DFT results

Compound  Space group  Case  experiment  Method  Cell volume per atom [Å³ per atom]
Bi2WO6  Aea2  -1.5% biaxial strain in the (001) plane  unstrained Bi2WO6 (Pca21): volume = 13.53 Å³/atom (296 K, diffraction)  PBEsol  13